Calculated properties

When a sheet of MnP2SnSe4S2 is calculated with hybrid DFT (HSE06), the magnetization M is 0.50 μB/atom.
We ran DFT-PBE on a (110) film of MoNiSi (film thickness ~10 Å, plane indexed on the ordered lattice) and found that its magnetization M is 0.31 μB/atom.
We ran WC on the (110) surface of L10 FePt (P4/mmm) (11.4 Å film) and found that its magnetization M is 1.69 μB/atom.
When a (001)-oriented surface of Pt2Ni3 (C2/m, no. 12) (8.4-Å-thick slab) is calculated with DFT-PBE, the magnetization M is 0.61 μB/atom.
When a (110) film of Ni (thickness ≈ 7 Å) is calculated with WC, the magnetization M is 0.66 μB/atom.
When Al3FeCo2Ni2 (I4mm, no. 107) is calculated with revPBE, the magnetization M is 0.65 μB/atom.
When LaMn2Ge2 (I4/mmm, no. 139) is calculated with DFT-PBE, the magnetization M is 0.80 μB/atom. Experiment gives it a net moment of 0.624 μB/atom (roughly, the net moment of a noncollinear order, at 10 K, by SQUID magnetometry, on a single crystal).
We ran DFT (LDA) on a (001) film of Fe3Ni2 (~13 Å thick ({100} of the parent tetragonal lattice), outermost Ni replaced by Co) and found that its magnetization M is 1.82 μB/atom.
We ran DFT-PBE on a (001)-oriented surface of Fe2CoO3 (I4/mmm, no. 139) (12.6-Å-thick slab) and found that its magnetization M is 1.83 μB/atom.
We ran RPBE on a (110)-oriented surface of Fe3Sn (Fm-3m, no. 225) (4.2-Å-thick slab) and found that its magnetization M is 1.81 μB/atom.
We ran DFT-PBE on CrNb2CN2 (Immm, no. 71) and found that its magnetization M is 0.36 μB/atom.
We ran DFT-PBE on a (001)-oriented surface of FeB (Pnma, no. 62) (5.9-Å-thick slab) and found that its magnetization M is 0.87 μB/atom.
When a (001)-oriented surface of Co3Cu2 (Immm, no. 71) (12.6-Å-thick slab) is calculated with DFT (r2SCAN), the magnetization M is 1.08 μB/atom.
We ran WC on a (001) film of CoPtNi (film thickness ca. 13 Å, {0001} surface in the underlying hexagonal setting) and found that its magnetization M is 0.97 μB/atom.
When a (100)-oriented surface of CrTaO4 (Pmn21, no. 31) (4.5-Å-thick slab) is calculated with WC, the magnetization M is 0.50 μB/atom.
When a (0001)-oriented surface of CoNi2 (P-3m1, no. 164) (12.0-Å-thick slab) is calculated with DFT-PBEsol, the magnetization M is 1.03 μB/atom.
We ran DFT (r2SCAN) on a sheet of VBr3 (R-3, no. 148) (number of layers: 2) and found that its magnetization M is 0.50 μB/atom.
We ran r2SCAN+rVV10 on a (10-10)-oriented surface of NiAs-type CrSb (6.8-Å-thick slab) and found that its magnetization M is 1.53 μB/atom.
We ran DFT (r2SCAN) on a (100)-oriented surface of TiNbO4 (I-4m2, no. 119) (5.9-Å-thick slab) and found that its magnetization M is 0.06 μB/atom.
We ran DFT-PBE on Fe8SeSTe6 (Amm2, no. 38) and found that its magnetization M is 0.93 μB/atom.
When VSeTe (P-3m1, no. 164) is calculated with PBE+D2, the magnetization M is 0.29 μB/atom.
We ran DFT-PBEsol on a (110)-oriented surface of L21 Co2FeAl (8.0-Å-thick slab) and found that its magnetization M is 1.18 μB/atom.
We ran DFT (r2SCAN) on L10 PdNi and found that its magnetization M is 0.60 μB/atom.
We ran DFT-PBEsol on a (001)-oriented surface of Fe2CoPd (Cmcm, no. 63) (4.0-Å-thick slab) and found that its magnetization M is 2.04 μB/atom.
When a (110) film of CoFe (thickness of about 10 Å, with substitution of the outermost Fe by Ag) is calculated with DFT (r2SCAN), the magnetization M is 1.78 μB/atom.
When a (001) film of Fe4Ni (thickness of about 7 Å, with substitution of the outermost Fe by W) is calculated with DFT-PBEsol, the magnetization M is 0.90 μB/atom.
When VSe2 (P-3m1, no. 164) is calculated with PBE+D3(BJ) (remark: not the ground state), the magnetization M is 0.15 μB/atom.
We ran DFT (r2SCAN) on Ba2ZrMnO6 (P4/mmm, no. 123) (remark: not the ground state) and found that its magnetization M is 0.30 μB/atom.
When Ba2CuWO6 (I4/m, no. 87) is calculated with DFT-PBE (remark: doubtful), the magnetization M is 0.09 μB/atom.
When a (10-10)-oriented surface of NiAu (R-3m, no. 166) (4.9-Å-thick slab) is calculated with DFT-PBE, the magnetization M is 0.36 μB/atom.
When CrFeS2 (P-3m1, no. 164) is calculated with DFT (LDA), the magnetization M is 1.47 μB/atom.
We ran DFT-PBE on the (001) surface of B20 MnSi (P213) (6.8 Å film) and found that its magnetization M is 0.87 μB/atom.